MACE-MPA-0 (machine-learned potential) predicts that GdZnPO (R-3m) (uniaxially strained by +0.5% along [1-100]) has an average volume per atom of 17.2 Å³/atom.
PBEsol gives CrMnPGe (P3m1) (remark: not the ground state) a net magnetization of 0.36 μ_B/atom.
HSE06 predicts that HgZn4Se4Te (Imm2) (under biaxial strain of +2.4% in the (001) plane, other dimensions fixed) has a calculated VBM–CBM gap of 1.19 eV.
HSE03 predicts that Ba3SeTe2 (P-6m2) has a calculated Eg^dir of 2.638 eV.
TPSS predicts that CrN (chromium mononitride) (P-6m2) (+2.4% (11-20) biaxial strain) has a calculated VBM–CBM gap of 0.00 eV.
PET-OMat-S (machine-learned potential) gives WMo (R3) (-0.5% uniaxial strain along [1-100]) an average volume per atom of 16.2 Å³/atom.
PBEsol predicts that SiSn (Fm-3m) (remark: doubtful) has an average electron speed at the Fermi level of 12.93 10⁵ m/s.
PBEsol gives Na6CS (Pmmm) (at 3 GPa) a density of states within about 0.2 eV of the Fermi energy of 0.295 states/eV per atom.
rev-vdW-DF2 gives trigonal GST-225 (-3% (0001) biaxial strain) an average volume per atom of 29.1 Å³/atom.
SCAN predicts that 3C-SiC (F-43m) has an average volume per atom of 10.3 Å³/atom. In experiments on it, the volume is 10.35 Å³/atom (diffraction).
PBE+U predicts that Ba2ErNi3O8 (P4/mmm) has a lattice constant a of 3.921 Å and a length of lattice vector c of 11.55 Å.
PBEsol gives orthorhombic MgSiN2 (Pna21) (+2.4% biaxial strain in the (010) plane) a longest center-to-vertex distance in the Si coordination polyhedron of 1.777 Å and an out-of-plane strain ε⊥ for the (010) orientation of -1.901 %.
vdW-DF-cx gives LiCr3O8 (Pnnm) (remark: not the ground state) a net magnetization of 0.25 μ_B/atom.
GLLB-SC gives Sn3GeO4 (Cm) (under 8 GPa) a directional harmonic mean hole mass ⟨1/mh*⟩⁻¹ of 1.065 m0.
LDA gives Ba (barium metal) (P6/mmm) an average volume per atom of 42.8 Å³/atom. Experiment gives Ba (Im-3m) a volume of 62.50 Å³/atom (5 K, diffraction).
HSE06 predicts that a sheet of ScBiSe2Te has a calculated Eg^dir of 2.269 eV.
PET-OMat-S (machine-learned potential) predicts that GeSn5N8 (I-4) has an average volume per atom of 14.7 Å³/atom.
PBEsol predicts that CaSnF4 (R-3m) has a heat of formation of -3.04 eV atom⁻¹.
SevenNet-0 (machine-learned potential) predicts that Sn2InNbO6 (Amm2) has a softest optical mode frequency at q = 0 (negative if unstable) of 63.18 cm^-1.
HSE06@PBE predicts that Al5InSb6 (P31m) (+2% biaxial strain in the (0001) plane) has a calculated Eg^dir of 1.167 eV.
rSCAN gives Sn4C3Ge (P-4m2) (remark: doubtful: it includes the strain energy of another functional's geometry) a heat of formation of 0.72 eV atom⁻¹.
HSE06 gives Cd4Se3Te (P3m1) (-1.2% (0001) biaxial strain) a calculated VBM–CBM gap of 0.86 eV.
HSE06@PBE gives GeSi2N4 (Pm) (at 10 GPa) a calculated VBM–CBM gap of 5.64 eV.
r²SCAN predicts that Mg2InSbO2 (I4/mmm) (under 4 GPa) has an average volume per atom of 15.7 Å³/atom.